{"compound": "CdSnSiGeO7", "space_group": "P1", "system": "+1.2% uniaxial strain along [010]", "method": "DFT (PBEsol)", "strain-induced change in total energy [meV atom⁻¹]": 0.648, "applied uniaxial stress (σ > 0 for tension) [GPa]": 1.521}
{"compound": "tin monocarbide", "space_group": "P63mc, no. 186", "method": "HSE06@PBE", "calculated E_g (direct) [eV]": 1.429}
{"compound": "PbGaSnH", "space_group": "P3m1, no. 156", "method": "MACE-MPA-0 (machine-learned potential)", "enthalpy of formation [eV/atom]": 0.14}
{"compound": "ZrNi4As2", "space_group": "P42/mnm, no. 136", "system": "biaxially strained by -1% in the (001) plane", "method": "DFT (PBEsol)", "calculated band gap [eV]": 0.00}
{"compound": "Al2TeSe", "space_group": "R3m", "method": "PBE+D3(BJ)", "lowest q = 0 optical phonon frequency ν_opt (minus sign if imaginary) [1/cm]": 54.46}
{"compound": "VCrI6", "system": "two-dimensional structure", "method": "DFT (PBEsol)", "magnetic moment [Bohr magnetons per atom]": 0.62}
{"compound": "GaYN2", "space_group": "Cm, no. 8", "method": "DFT (PBEsol)", "calculated band gap [eV]": 1.46}
{"compound": "cubic lead titanium oxide", "space_group": "Pm-3m, no. 221", "system": "Pmmm initial structure", "measured": "PbTiO3 (P4mm): Debye temperature 337 K (polycrystal, calorimetric, specific heat)", "method": "DFT (PBE)", "polycrystalline shear wave velocity [km/s]": 3.362, "Debye temperature derived from elastic moduli [K]": 480.3}
{"compound": "HfNb2CN2", "space_group": "I4mm, no. 107", "method": "MACE-MPA-0 (machine-learned potential)", "compression modulus [GPa]": 297}
{"compound": "Ni7Au", "space_group": "Fm-3m, no. 225", "system": "+3% shear, axes [110] and [001]", "method": "MACE-MPA-0 (machine-learned potential)", "strain-induced change in total energy [meV atom⁻¹]": 4.000, "shear stress component [GPa]": 3.612}
{"compound": "GaBO2S", "space_group": "Ima2, no. 46", "system": "+2.4% shear, axes [010] and [001]", "method": "AM05", "calculated band gap [eV]": 1.58}
{"compound": "Li5Cl4Br", "space_group": "I4/mmm", "system": "at 4 GPa", "method": "r2SCAN+rVV10", "average volume per atom [Å³ per atom]": 15.7}
{"compound": "ordered CsSn2Cl2.5Br2.5", "space_group": "Cm, no. 8", "system": "uniaxial [100] strain of -2.4%", "method": "DFT (PBE)", "average volume per atom [Å³ per atom]": 35.4}
{"compound": "InAl2P2N", "space_group": "P3m1", "method": "PET-MAD-S 1.6 (machine-learned potential)", "enthalpy of formation [eV/atom]": -0.39}
{"compound": "RuPtO4", "space_group": "Cmmm, no. 65", "system": "uniaxial [010] strain of +1%", "method": "DFT (PBEsol)", "lattice parameter a [Å]": 6.364, "b-axis lattice constant [Å]": 6.429, "unit-cell parameter c [Å]": 3.122, "theoretical density [g/cc]": 9.362, "average nearest-neighbor distance ⟨d_NN⟩ [Å]": 1.957, "min. Pt–1NN distance [Å]": 2.001}
{"compound": "calcite-type gallium orthoborate", "space_group": "R-3c, no. 167", "system": "biaxially strained by +3% in the (0001) plane", "method": "DFT (PBE)", "average in-plane stress (tensile positive) [GPa]": 12.66}
{"compound": "alpha-germanium(IV) nitride", "system": "biaxially strained by -2.4% in the (0001) plane", "method": "DFT (PBE)", "CBM effective mass [m_0]": 0.26}
{"compound": "SiGe", "space_group": "P-6m2", "system": "-2% uniaxial strain along [11-20]", "method": "Tersoff (force field)", "strain-induced change in total energy [meV atom⁻¹]": 3.870, "applied uniaxial stress (σ > 0 for tension) [GPa]": -2.878}
{"compound": "NiAl2", "space_group": "P-3m1, no. 164", "method": "DFT-LDA", "remark": "without LO-TO splitting", "top zone-centre optical mode [1/cm]": 372}
{"compound": "BaSrHf2O6", "space_group": "P4/mmm", "system": "-0.5% uniaxial strain along [001]", "method": "r2SCAN meta-GGA", "calculated E_g (direct) [eV]": 4.505}
{"compound": "TaMoSe4", "system": "two-dimensional structure, uniaxial strain ε_yy = +1%, y in-plane and ⊥ shortest lattice vector", "method": "DFT (PBEsol)", "electron work function [eV]": 5.49}
{"compound": "La2VCrO6", "space_group": "P4/mmm, no. 123", "method": "DFT (PBE)", "average volume per atom [Å³ per atom]": 11.9}
{"compound": "Ba2TiSnO6", "space_group": "Amm2, no. 38", "method": "GLLB-SC", "calculated band gap [eV]": 4.38}
{"compound": "YScSi2O7", "space_group": "C2, no. 5", "method": "r2SCAN meta-GGA", "CBM effective mass [m_0]": 1.92}